C2H8FN4O4P (Cc), at 1.5 GPa; PET-MAD-S 1.6+D3(BJ) (machine-learned potential); lowest Γ-point phonon frequency excluding acoustic modes (imaginary reported as negative): 34.58 cm^-1
Bi-I, +1% (10-10) biaxial strain; PET-OMAD-S (machine-learned potential); average volume per atom: 34.8 Å³ per atom [experiment: unstrained Bi (R-3m): volume = 35.07 Å³/atom (78 K, diffraction)]
Cr2CuS4 (P2/m, monoclinic); HSEsol; largest atomic spin magnetic moment: 3.032 μB
CaCdNb4O12 (C2/m), -1.5% uniaxial strain along [010]; HSE06 hybrid DFT; longest Nb–X distance (X = first-shell neighbor): 1.985 Å; average transverse strain: 0.566 %
MnNb5 (P4/mmm, tetragonal); PET-OMat-S (machine-learned potential) (remark: without LO-TO splitting); ω_max(Γ): 248 cm^-1
Na2Li2IrO4 (C2/m); DFT-LDA; largest atomic spin magnetic moment: 0.481 μB
NiPd4Ru (Amm2, orthorhombic); GGA-PBEsol; DOS within ~0.2 eV of E_F: 1.766 states/eV per atom; spin polarization P close to the Fermi level: -28.24 %; largest atomic spin magnetic moment: 0.832 μB
InPd5Zr (P4/mmm, tetragonal); DFT-LDA; DOS within ~0.2 eV of E_F: 0.242 states/eV per atom
NaS2Tl3 (P-4m2, tetragonal); PET-OMat-S (machine-learned potential); average volume per atom: 31.3 Å³ per atom
NiO6Sr2W (I4/m, tetragonal), uniaxial strain ε = -1% along [001]; r2SCAN meta-GGA; magnetic moment per atom: 0.20 μB/atom
CuSnTe3Tl (P2_1/m, monoclinic); r2SCAN meta-GGA; formation enthalpy: -0.17 eV/atom
Zr2AgGa3 (R-3m); WC; DOS within ~0.2 eV of E_F: 0.566 states/eV per atom
C6H14Fe2N4O4Te2 (P-1, triclinic); HSE06+D3; density: 2.488 g/cm³; mean nearest-neighbour (NN) spacing: 1.210 Å; a-axis length: 5.428 Å; unit-cell parameter b: 7.570 Å; c lattice constant: 9.558 Å; mean first-shell distance ⟨R⟩ for the Te site: 2.149 Å
I6KSc2 (P-31m, trigonal); optPBE-vdW (remark: doubtful: it includes the strain energy of another functional's geometry); formation enthalpy: -1.58 eV/atom
CdInBiTe (R3m); DFT-LDA; average volume per atom: 34.5 Å³ per atom
BaCoO2 (P4/nmm, tetragonal); rigid-ion Morse (force field) (remark: not the ground state); elastic tensor component C11: 118.7 GPa; elastic tensor component C12: 129.4 GPa; elastic tensor component C13: 29.68 GPa; elastic tensor component C33: 163.7 GPa; elastic tensor component C44: 25.57 GPa
LiZnSeH (R-3m); DFT-LDA (remark: doubtful: it relaxed to a cell whose proportions differ from the given one's by over 8%); electron effective mass: 0.39 m_e
MoNiRu2 (P4/mmm, tetragonal); MS2; DOS within ~0.2 eV of E_F: 0.561 states/eV per atom; mean Fermi speed: 5.154 10⁵ m/s
Hf4ZrN4 (I4/m); optB88-vdW (remark: doubtful: it includes the strain energy of another functional's geometry); formation enthalpy: -1.92 eV/atom
BNi2Pd (Cmcm, orthorhombic), +0.5% (001) biaxial strain; MACE-MPA-0 (machine-learned potential); average volume per atom: 10.6 Å³ per atom
CdZnTe2 (Pna21); DFT-LDA; theoretical lowest direct band-gap energy E_dir: 0.719 eV
Br2Cl2H2LiRb (C2, monoclinic), uniaxial strain ε = +2.4% along [010]; r2SCAN meta-GGA; hole effective mass m_h* harmonically averaged over directions: 1.593 m_e
B1 CdTe, +0.75% (111) biaxial strain; HSE06 hybrid DFT; DOS within ~0.2 eV of E_F: 0.319 states/eV per atom; mean Fermi speed: 5.164 10⁵ m/s; E_strained − E_unstrained: -0.049 meV per atom; mean in-plane stress σ_∥ (positive = tensile): 0.574 GPa
rocksaline MgMoN2, uniaxial strain ε = +0.5% along [11-20]; HSE06 hybrid DFT; average volume per atom: 9.5 Å³ per atom [experiment: unstrained MgMoN2 (P63/mmc): volume = 9.68 Å³/atom (298 K, diffraction)]